Calculated properties

We ran r2SCAN+rVV10 on NiCoMoS4 [C2] and found that its enthalpy of formation is -0.68 eV atom⁻¹. We ran r2SCAN+rVV10 on rhombohedral Ge5Te3 [No. 166] and found that its enthalpy of formation is 0.07 eV atom⁻¹. We ran r2SCAN+rVV10 on TaNb2Se5 [Cc] and found that its enthalpy of formation is -0.99 eV atom⁻¹. When tetragonal Co3Rh4Sb [No. 123] is calculated with r²SCAN, the enthalpy of formation is -0.06 eV atom⁻¹. When triclinic Ca2F12Li2NdY [No. 1] is calculated with r2SCAN0, the enthalpy of formation is -4.19 eV atom⁻¹. When tetragonal IrO4Sr2 [No. 142] is calculated with r²SCAN, the enthalpy of formation is -2.19 eV atom⁻¹. We ran r2SCAN+U on rhombohedral F31Fe9 [No. 146] and found that its enthalpy of formation is -2.33 eV atom⁻¹. We ran r²SCAN on monoclinic AlN5Sr3W [No. 15] and found that its enthalpy of formation is -1.22 eV atom⁻¹. We ran r²SCAN on tetragonal Ga7Ge2 [No. 139] and found that its enthalpy of formation is 0.16 eV atom⁻¹. We ran r2SCAN+U on CaMn3V4O12 [C2/m] and found that its enthalpy of formation is -2.48 eV atom⁻¹. When trigonal CoMn6Nb4Si [No. 164] is calculated with GGA-PBEsol, the enthalpy of formation is -0.30 eV atom⁻¹. We ran r²SCAN on MnFe2 [I4/mmm] and found that its enthalpy of formation is 0.10 eV atom⁻¹. When Co3Sn3As4 [Im-3m] is calculated with r2SCAN+rVV10, the enthalpy of formation is 0.07 eV atom⁻¹. We ran r²SCAN on Ca2Fe2TaN5 [Pca21] and found that its enthalpy of formation is -0.87 eV atom⁻¹. When monoclinic Ca3La2N4 [No. 9] is calculated with r²SCAN, the enthalpy of formation is -1.17 eV atom⁻¹. When stibnite (S3Sb2) is calculated with r2SCAN+rVV10, the enthalpy of formation is -0.32 eV atom⁻¹. Experiment gives it a formation enthalpy of -129.7 kJ/mol, or -0.2689 eV/atom (powder, 298 K, direct synthesis calorimetry). We ran r²SCAN on MnAl3Ge [Pmm2] and found that its enthalpy of formation is -0.15 eV atom⁻¹. When triclinic FH3O19P4V6 [No. 1] is calculated with r2SCAN+U, the enthalpy of formation is -2.40 eV atom⁻¹. We ran r²SCAN on monoclinic CaIn2O2 [No. 8] and found that its enthalpy of formation is -1.80 eV atom⁻¹. When orthorhombic CuInTe4Zr [No. 63] is calculated with r2SCAN+rVV10, the enthalpy of formation is -0.52 eV atom⁻¹. When MnScO3 [P-1] is calculated with r2SCAN+U, the enthalpy of formation is -2.93 eV atom⁻¹. We ran HSE06 on triclinic Mg2O6OsTl [No. 2] and found that its enthalpy of formation is -1.58 eV atom⁻¹. When Pd6Sc5Te18 [C2/m] (no spin) is calculated with r2SCAN+rVV10, the enthalpy of formation is -0.77 eV atom⁻¹. When MgAl2O4 spinel [Fd-3m] is calculated with r²SCAN, the enthalpy of formation is -3.25 eV atom⁻¹. Experimentally, MgAl2O4 (Fd-3m) has a formation enthalpy of -3.4053 eV/atom (spinel). When triclinic Br6PoRu [No. 2] is calculated with HSE06+D3, the enthalpy of formation is -0.42 eV atom⁻¹. We ran r²SCAN on monoclinic Ca3GeHf2 [No. 11] and found that its enthalpy of formation is -0.30 eV atom⁻¹. When monoclinic O2Sr3 [No. 14] is calculated with r²SCAN, the enthalpy of formation is -2.33 eV atom⁻¹. We ran r²SCAN on cubic AgI [No. 216] and found that its enthalpy of formation is -0.31 eV atom⁻¹. Measurements on it find a formation enthalpy of -14.91 kcal/mol, or -0.3233 eV/atom (zinc blende (γ)). When tetragonal NbO6SrW [No. 129] is calculated with r²SCAN, the enthalpy of formation is -2.84 eV atom⁻¹. When monoclinic Mn2S5Sc2 [No. 10] is calculated with r2SCAN+rVV10, the enthalpy of formation is -1.72 eV atom⁻¹. We ran r2SCAN+rVV10 on Bi4O5S [Pca21] and found that its enthalpy of formation is -1.21 eV atom⁻¹. When CrNi2Ir [P4/nmm] is calculated with r²SCAN, the enthalpy of formation is -0.06 eV atom⁻¹.